Task: estimate the DFT-HSE06 result for La8Pt2Se2Te3S (C2/m).
Answer: calculated bandgap energy 0.00 eV

Task: estimate the DFT-HSE06 result for CaLa2Te3 (P-3m1).
Answer: calculated bandgap energy 0.00 eV

Task: estimate the DFT-PBEsol result for the (11-20) surface of LaCrAs2 (R-3m) (8.0-Å-thick slab).
Answer: calculated bandgap energy 0.00 eV

Task: estimate the DFT-HSE06 result for the (100) surface of Ba2Ag2CoO2Se2 (I4/mmm) (4.0-Å-thick slab) (remark: doubtful).
Answer: calculated bandgap energy 0.34 eV
Experimentally, bulk Ba2Ag2CoO2Se2 (I4/mmm) has a band gap of 1.49 eV (optical).

Task: estimate the SCAN+rVV10 result for TiTaNi2Al4 (Pmm2).
Answer: calculated bandgap energy 0.00 eV

Q: What does vdW-DF3-opt2 give for the (100) surface of NbMo (P4/nmm) (6.8-Å-thick slab)?
A: The calculated bandgap energy is 0.00 eV.

Q: What does HSEsol give for the (100) surface of EuFCl (P4/nmm) (8.0-Å-thick slab)?
A: The calculated bandgap energy is 2.44 eV.

Task: estimate the DFT-HSE06 result for Rh7Ni2 (P-31m).
Answer: calculated bandgap energy 0.00 eV

Q: What does PBEsol+DMFT give for PtNi2Cu3 (Cm)?
A: The calculated bandgap energy is 0.00 eV.

Task: estimate the PBEsol+D3 result for the (100) surface of anti-K2NiF4-type K4OBr2 (10.2-Å-thick slab).
Answer: calculated bandgap energy 1.31 eV

Task: estimate the DFT-r2SCAN result for In3SbTe2 (Immm).
Answer: calculated bandgap energy 0.00 eV

Q: What does DFT-HSE06 give for the (11-20) surface of LaNiGa (P63/mmc) (4.3 Å film)?
A: The calculated bandgap energy is 0.00 eV.

Task: estimate the DFT-PBEsol result for the (110) surface of Cd2SPo (I-42d) (4.4-Å-thick slab).
Answer: calculated bandgap energy 1.85 eV

Q: What does PBEsol+D3(BJ) give for the (11-20) surface of BeZnTe2 (P3m1) (4.1-Å-thick slab)?
A: The calculated bandgap energy is 2.81 eV.

Q: What does PBE0 give for Fe3Al2Si3 (P-1)?
A: The calculated bandgap energy is 1.69 eV.
Experimentally, it has a band gap of 0.18 eV (polycrystal, Arrhenius plot of resistivity).

Q: What does DFT-PBEsol give for the (100) surface of SrMnNiAs2 (I-4m2) (8.0-Å-thick slab)?
A: The calculated bandgap energy is 0.00 eV.

Q: What does DFT-PBEsol give for the (001) surface of MgYPd (Pnma) (17.1 Å film)?
A: The calculated bandgap energy is 0.00 eV.

Q: What does DFT-HSE06 give for a (100)-oriented film of BaMg2Ge2 (around 9 angstroms thick, outermost magnesium swapped out for aluminum)?
A: The calculated bandgap energy is 0.00 eV.

Task: estimate the DFT-HSE06 result for BaBiSbB2O7 (R3).
Answer: calculated bandgap energy 3.65 eV

Task: estimate the DFT-HSE06 result for the (100) surface of Sc2ZrO (Cmmm) (9.5-Å-thick slab).
Answer: calculated bandgap energy 0.00 eV

Q: What does HISS give for the (101) surface of Ti5AlSb2 (I4/mcm) (11.5-Å-thick slab)?
A: The calculated bandgap energy is 0.00 eV.

Q: What does DFT-HSE06 give for the (010) surface of HfCo6Zn5 (Cmmm) (12.2 Å film)?
A: The calculated bandgap energy is 0.00 eV.

Task: estimate the DFT-PBEsol result for Ti6CON (P42nm).
Answer: calculated bandgap energy 0.00 eV

Q: What does HSE12 give for the (100) surface of CoAuCu4Sn6 (C2/m) (12.5-Å-thick slab)?
A: The calculated bandgap energy is 0.00 eV.

Q: What does DFT-HSE06 give for a (11-20)-oriented film of InGa4Bi (around 7 angstroms thick, outermost gallium swapped out for zinc)?
A: The calculated bandgap energy is 0.00 eV.

Q: What does r²SCAN+rVV10 give for Y3NiGa3Si2 (P-62m)?
A: The calculated bandgap energy is 0.00 eV.

Task: estimate the GW (G0W0 from r²SCAN) result for a (110)-oriented film of InP (with a thickness of about 10 Å).
Answer: calculated bandgap energy 1.94 eV

Task: estimate the optB86b-vdW result for the (110) surface of WFe2Al (P4/mmm) (16.1 Å film).
Answer: calculated bandgap energy 0.00 eV

Q: What does HSE12s give for Ru2Si (C2/m)?
A: The calculated bandgap energy is 0.00 eV.

Q: What does DFT-HSE06 give for the (001) surface of MoGe2O6 (C2/c) (7.9 Å film) (remark: doubtful: the run may have ended in a false, metastable or unconverged electronic or spin state)?
A: The calculated bandgap energy is 0.00 eV.

Task: estimate the HSE12 result for In2AlP3 (Cm).
Answer: calculated bandgap energy 2.43 eV

Q: What does HSE06+D3(BJ) give for WReS2Te2 (Cm)?
A: The calculated bandgap energy is 0.00 eV.